First-principles data

We ran PET-OMAD-S (machine-learned potential) on GeSi2N4 (Pm) (-2.25% biaxial strain in the (010) plane) and found that its volume is 10.7 A^3/atom.
When berndtite (SnS₂) (No. 164) (biaxial ε∥ = -1.2%, (0001) plane) is calculated with SevenNet-0+D3(BJ) (machine-learned potential), the volume is 22.3 A^3/atom.
We ran PBE on Al₂PAs (No. 160) and found that its volume is 22.2 A^3/atom.
When Heusler FeCo₂Ge (No. 225) is calculated with PBE, the volume is 11.8 A^3/atom.
We ran vdW-DF-cx on HfTa₂C₂Si (No. 164) (under 2.5 GPa) and found that its volume is 13.3 A^3/atom.
Experiment gives unstrained GeO2 (P42/mnm) a volume of 9.22 Å³/atom (diffraction). We ran rigid-ion Morse (force field) on ideal beta-cristobalite GeO₂ (biaxial ε∥ = +2%, (110) plane) and found that its volume is 21.2 A^3/atom.
We ran PBE+U on Li₂MoCo₃O₈ (No. 9) and found that its volume is 9.5 A^3/atom.
We ran rev-vdW-DF2 on WMoSTe3 (P3m1) and found that its volume is 23.3 A^3/atom.
We ran PBE on LiScF₄ (No. 166) and found that its volume is 11.4 A^3/atom.
We ran PBE on Co₂MoVP₄ (No. 187) (ε_[0001] = -1.5%, uniaxial) and found that its volume is 13.0 A^3/atom.
We ran PBEsol on CsLuS₂ (No. 194) (biaxial ε∥ = -3%, (0001) plane) and found that its volume is 25.5 A^3/atom.
When Mg₄SnSiO₈ (No. 156) is calculated with PET-OMat-S (machine-learned potential), the volume is 11.7 A^3/atom.
Experiment gives SrTiO3 (Pm-3m) at ambient pressure a volume of 11.85 Å³/atom (diffraction). We ran rigid-ion Morse (force field) on tausonite (SrTiO₃) (under 5 GPa) and found that its volume is 11.7 A^3/atom.
We ran PET-MAD-S 1.6 (machine-learned potential) on CsLaS₂ (No. 166) and found that its volume is 32.5 A^3/atom.
In experiments on unstrained MoO3 (Pnma), the volume is 12.69 Å³/atom (diffraction). When epsilon-MoO₃ (ε_[010] = +1.6%, uniaxial) is calculated with rVV10, the volume is 12.9 A^3/atom.
When WMoSe₃Te (No. 156) (ε_[11-20] = -1.5%, uniaxial) is calculated with rev-vdW-DF2, the volume is 21.5 A^3/atom.
As measured, unstrained ZnGeAs2 (I-42d) has a volume of 22.40 Å³/atom (diffraction). When chalcopyrite ZnGeAs₂ (biaxial ε∥ = -1.5%, (110) plane) is calculated with PET-MAD-S 1.6 (machine-learned potential), the volume is 22.1 A^3/atom.
We ran GFN1-xTB (tight binding) on NbWS3Se (P3m1) (remark: doubtful: it relaxed to a cell whose proportions differ from the given one's by over 8%) and found that its volume is 17.0 A^3/atom.
We ran SevenNet-0 (machine-learned potential) on Zn2InAl3O8 (Cm) (-1.5% biaxial strain in the (010) plane) and found that its volume is 10.7 A^3/atom.
When CrTiCN (No. 47) (biaxial ε∥ = +2.4%, (001) plane) is calculated with PET-OMat-S (machine-learned potential), the volume is 9.9 A^3/atom.
When VMoGe2Si2 (F222) is calculated with r²SCAN, the volume is 14.0 A^3/atom.
We ran PET-OMat-S (machine-learned potential) on CoAgSn₂ (No. 31) and found that its volume is 20.1 A^3/atom.
We ran PBE+D3(BJ) on WMoS₄ (No. 187) (biaxial ε∥ = +1%, (0001) plane) and found that its volume is 17.6 A^3/atom.
Experimentally, CaCO3 (Pnma) has a volume of 11.36 Å³/atom (diffraction). We ran PET-OMat-S (machine-learned potential) on CaCO3 (Pnma) and found that its volume is 12.9 A^3/atom.